NiRuNbSi$_{2}$ in I-4m2
functional: PET-OMat-S (machine-learned potential)
elastic stiffness coefficient c$_{44}$: 56.27 GPa
Poisson's ratio from the Hill-averaged bulk and shear moduli: 0.347
v$_{L}$ (polycrystal): 6.141 km s⁻¹
v$_{t}$ (polycrystal): 2.973 km s⁻¹
Debye temperature from elastic wave velocities: 412.3 K

ZnRh2O4 in Fd-3m
functional: GGA-PBE
a: 8.617 Å
crystallographic density D$_{x}$: 6.959 g cm⁻³
average nearest-neighbor distance ⟨d$_{NN}$⟩: 2.039 Å
shortest Rh nearest-neighbour distance: 2.064 Å
longest Rh bond length in the first coordination shell: 2.064 Å
experimental value: a = 8.505 Å (cubic spinel, 300 K, powder X-ray diffraction)

CdPbSe$_{2}$ in R-3m
functional: SevenNet-0 (machine-learned potential)
minimum optical phonon frequency ω$_{min}$ at the Γ point (imaginary modes negative): 48.88 cm-1

ordered GeS$_{0.5}$Se$_{0.5}$ in Pmn2$_{1}$, -0.5% uniaxial strain along [100]
functional: rev-vdW-DF2
a: 3.773 Å
b-axis length: 10.82 Å
cell length c: 4.363 Å
crystallographic density D$_{x}$: 4.778 g cm⁻³
average nearest-neighbor distance ⟨d$_{NN}$⟩: 2.511 Å
shortest S nearest-neighbour distance: 2.444 Å

In$_{2}$YN$_{3}$ in Immm
functional: LDA
remark: doubtful: the gap is so narrow that the bands may be inverted
electron effective mass: 0.08 m0

NiCoFe$_{2}$B$_{4}$ in Pm
functional: vdW-DF
magnetization M: 0.17 μB per atom

MgI$_{2}$ in P6$_{3}$/mmc
functional: GGA-PBEsol
elastic stiffness coefficient c$_{11}$: 23.50 GPa
elastic stiffness coefficient c$_{12}$: 23.28 GPa
elastic stiffness coefficient c$_{13}$: 10.64 GPa
elastic stiffness coefficient c$_{33}$: 80.99 GPa
elastic stiffness coefficient c$_{44}$: 11.20 GPa

CaMgBiF in P4/nmm
functional: GGA-PBEsol
E$_{f}$: -1.76 eV per atom